DFT results

Formula	Space group	measured	Method	Remark	Result
trigonal Nb<sub>2</sub>Ti<sub>4</sub>Mo<sub>3</sub>	P-3m1	-	SevenNet-0 (machine-learned potential)	doubtful: it relaxed to a cell whose proportions differ from the given one's by over 8%	c<sub>44</sub> 26.12 GPa; Poisson's ratio (Voigt–Reuss–Hill average) 0.435; longitudinal sound speed in the polycrystalline material 5.274 km/s; shear sound speed (polycrystalline) 1.788 km/s; θ<sub>D</sub> from elastic constants 237.7 K
monoclinic Ca<sub>2</sub>RuAsO<sub>6</sub>	C2/m	-	DFT-PBEsol	-	volume 11.0 A^3/atom
triclinic C<sub>2</sub>H<sub>7</sub>N<sub>3</sub>O<sub>2</sub>	P-1	volume 7.98 Å³/atom (293 K, diffraction)	HSE06+D3(BJ)	-	volume 7.8 A^3/atom
Pd2Sn	Cmc21	-	DFT (r2SCAN)	-	θ<sub>D</sub> from elastic constants 236.8 K